rock-salt ScN [Fm-3m]; rev-vdW-DF2; volume per atom 11.3 Å3/atom; vs measured: volume 11.39 Å³/atom (diffraction)
RuAl [Pm-3m], CsCl type structure; r2SCAN; volume per atom 13.3 Å3/atom; vs measured: volume 13.39 Å³/atom (diffraction)
CrB-type NbB; rev-vdW-DF2; volume per atom 11.4 Å3/atom; vs measured: volume 11.39 Å³/atom (diffraction)
B82-Zr2Al [P63/mmc]; rev-vdW-DF2; volume per atom 20.3 Å3/atom